When HfZr3O8 [P-4m2] is calculated with GGA-PBEsol, the cell length a is 3.580 Å, the c-axis lattice parameter is 10.34 Å, the density is 7.272 g/cc, the avg. NN distance rNN is 2.072 Å, the min. O–1NN distance is 2.068 Å and the longest O bond length in the first coordination shell is 2.074 Å.
We ran PET-OMAD-S (machine-learned potential) on C1 Ge1 Sn2 [P-4m2] and found that its cell volume per atom is 21.6 Å3/atom.
We ran GGA-PBE on ordered Ba0.5Sr0.5F2 [P4/mmm] ((100)-plane biaxial strain: -1%) and found that its static dielectric constant ε0 is 8.3.
As measured, ZrAl3 (I4/mmm) at ambient pressure has a volume of 17.26 Å³/atom (diffraction). When D023 zirconium trialuminide (under an applied pressure of 7.5 GPa) is calculated with r²SCAN, the cell volume per atom is 16.2 Å3/atom.
When intermetallic RhCuAl4 [I422] (under uniaxial strain of -2% in the [110] direction) is calculated with rSCAN, the mean density of states in a window of roughly ±0.2 eV centred on EF is 0.361 states/eV per atom.
When ordered Hf0.5Zr0.5N [P4/mmm] is calculated with RPBE, the cell volume per atom is 12.1 Å3/atom.
We ran LAK on the titanium aluminum nitride Ti3AlN [Pm-3m] and found that its formation energy from the elements is -0.97 eV/atom.
Experiment gives SrRuO3 (orthorhombic distorted perovskite (GdFeO3 type), Pnma) a saturation moment per atom of 0.28 μB (high-field magnetization). We ran PW91 on tetragonal SRO [I4/mcm] and found that its net spin moment is 0.36 μ_B/atom.
When Sc2AuAlGe2 [Pmm2] is calculated with GGA-PBEsol, the cell volume per atom is 17.6 Å3/atom.
When the platinum nickel silicide Pt3NiSi4 [Pm] ((001)-plane biaxial strain: +3%) is calculated with RPBE, the mean density of states in a window of roughly ±0.2 eV centred on EF is 0.255 states/eV per atom.
When rubidium niobate (RbNbO3) [Amm2] (same cell size and shape as KNbO3) is calculated with GW (G0W0 from PBE), the computed bandgap energy is 3.08 eV.
When C1 Ge3 [P3m1] is calculated with PET-OMAD-S (machine-learned potential) (remark: without LO-TO splitting), the highest Γ-point phonon frequency is 648 cm⁻¹.